| Compound | Space group | Case | Theory | Remark | Result | lab value |
|---|---|---|---|---|---|---|
| gamma-copper(I) iodide | F-43m, #216 | - | DFT (PBE) | - | atomic volume 28.1 Å³/atom | volume 29.08 Å³/atom (diffraction) |
| Pb2ZrTiO6 | P4mm | - | DFT (PBEsol) | - | v_t (polycrystal) 2.390 km/s; θ_D from the mean sound velocity 334.4 K | - |
| Zr5C2N3 | R-3m | -2.4% biaxial strain in the (0001) plane | DFT (PBE) | - | density of states within about 0.2 eV of the Fermi energy 0.253 states/eV per atom | - |
| zinc-blende SiGe | F-43m | - | DFT (PBE) | - | Voigt–Reuss–Hill shear modulus 55.99 GPa; VRH-averaged elastic modulus E 134.1 GPa; total-energy difference E − E_Imm2 9.04 meV atom⁻¹; ν (Hill average) 0.198; empirically predicted hardness H_V 8.455 GPa | - |
| Sn2GeS5Se | - | freestanding sheet | DFT (PBE) | - | calculated direct gap E_g,dir 1.348 eV | - |
| Nowotny–Juza lithium zinc phosphide | - | - | CHGNet 0.3.0 (machine-learned potential) | without LO-TO splitting | highest optical phonon frequency at Γ 197 1/cm | highest zone-centre phonon 363 cm⁻¹ (Raman scattering) |
| BaAl2PbO6 | P4/mmm | - | DFT (r2SCAN) | - | D_calc 7.360 g/cc; mean nearest-neighbor separation 2.045 angstrom; a 3.857 angstrom; c lattice constant 7.500 angstrom; average Pb-site bond length (12 nearest neighbors) 2.634 angstrom | - |
| MoNbTa2Se8 | Imm2, #44 | - | r2SCAN+rVV10 | - | calculated bandgap energy 0.00 eV | - |
| Al2YTiO6 | P4/mmm, #123 | under 20 GPa pressure | PET-OMat-S (machine-learned potential) | - | atomic volume 9.1 Å³/atom | - |
| Ni2Fe3 | Fmmm, #69 | - | MACE-MPA-0 (machine-learned potential) | - | atomic volume 11.6 Å³/atom | - |
| Ta5W2C7 | R-3m | +2.25% biaxial strain in the (0001) plane | DFT (r2SCAN) | - | strain along the (0001) plane normal -1.743 % | - |
| InB2N2P | Amm2, #38 | - | rVV10 | - | atomic volume 14.4 Å³/atom | - |
| Ti2CoCu | P4mm | - | DFT (PBE) | - | atomic volume 13.9 Å³/atom | - |
| GeSi3 | P2/m, #10 | - | DFT (LDA) | - | v_t (polycrystal) 4.348 km/s; θ_D from the mean sound velocity 526.0 K | - |
| TaAl2 | Fm-3m | - | PET-OMat-S (machine-learned potential) | - | softest optical mode frequency at q = 0 (negative if unstable) 242.5 1/cm | - |
| Nb8CN7 | C2/m, #12 | uniaxial strain ∥ [100]: -0.5% | optB88-vdW | - | density of states within about 0.4 eV of the Fermi energy 0.283 states/eV per atom | - |
| MnTe (manganese telluride) | P63/mmc, #194 | biaxially strained by -1% in the (0001) plane | DFT (PBEsol) | doubtful | density of states within about 0.2 eV of the Fermi energy 0.405 states/eV per atom | - |
| W3CoSi8 | Immm | - | PET-OMat-S (machine-learned potential) | - | atomic volume 13.4 Å³/atom | - |
| MoW2Si6 | C222, #21 | biaxially strained by -3.6% in the (010) plane | DFT (LDA) | - | calculated bandgap energy 0.00 eV | - |
| Cd3SnSe3Te | Pm, #6 | in the SnGe3Se3Te lattice | rVV10 | - | density of states within about 0.2 eV of the Fermi energy 0.180 states/eV per atom | - |
| V4AlTe8 | F-43m | - | WC | - | magnetic moment per atom 0.50 μB per atom | - |
| Ti2ZrPb3O9 | Pm, #6 | - | revPBE | doubtful: it includes the strain energy of another functional's geometry | ΔH_f -2.35 eV per atom | - |
| Sn3TiO6 | P4/mmm, #123 | in the TiPb3O6 lattice | DFT (PBEsol) | doubtful | conduction-band effective mass 0.75 m_e | - |
| VHfN2 | P4/mmm, #123 | FM | DFT (r2SCAN) | doubtful | atomic volume 10.6 Å³/atom | - |
| SrRb4Se2F2 | P4/mmm, #123 | - | r2SCAN+rVV10 | - | calculated bandgap energy 1.38 eV | - |
| L12 Rh3V | - | uniaxial strain ∥ [001]: +0.8% | DFT (PBEsol) | - | atomic volume 13.4 Å³/atom | unstrained Rh3V (Pm-3m): volume 13.55 Å³/atom (diffraction) |
| Sn3Sr | Pm-3m, #221 | - | MACE-MPA-0 (machine-learned potential) | - | Voigt–Reuss–Hill shear modulus 18.90 GPa; VRH-averaged elastic modulus E 48.16 GPa; C11 53.34 GPa; C12 26.57 GPa; C44 23.82 GPa; ν (Hill average) 0.274 | - |
| PtPdSeTe | Pmm2, #25 | - | DFT (LDA) | without LO-TO splitting | highest optical phonon frequency at Γ 264 1/cm | - |
| Ti3Nb3C4 | P-3m1 | at 5 GPa | DFT (r2SCAN) | - | a 3.078 angstrom; c lattice constant 15.24 angstrom; D_calc 6.247 g/cc; mean nearest-neighbor separation 2.124 angstrom; minimum distance from Ti to its nearest neighbors 2.066 angstrom; longest Ti bond length in the first coordination shell 2.193 angstrom | - |
| AlGa2N3 | P3m1, #156 | biaxially strained by +1.5% in the (0001) plane | DFT (PBEsol) | - | directional harmonic mean hole mass ⟨1/m_h*⟩⁻¹ 0.542 m_e; strain-induced change in total energy 6.467 meV atom⁻¹; average in-plane stress (σ_xx + σ_yy)/2 (tensile > 0) 6.224 GPa | - |
| ScBN2 | Cm, #8 | biaxially strained by +1% in the (001) plane | DFT (PBE) | - | calculated direct gap E_g,dir 1.166 eV | - |
| Nb2Si3C3Sn2 | P3m1 | - | rev-vdW-DF2 | - | atomic volume 15.4 Å³/atom | - |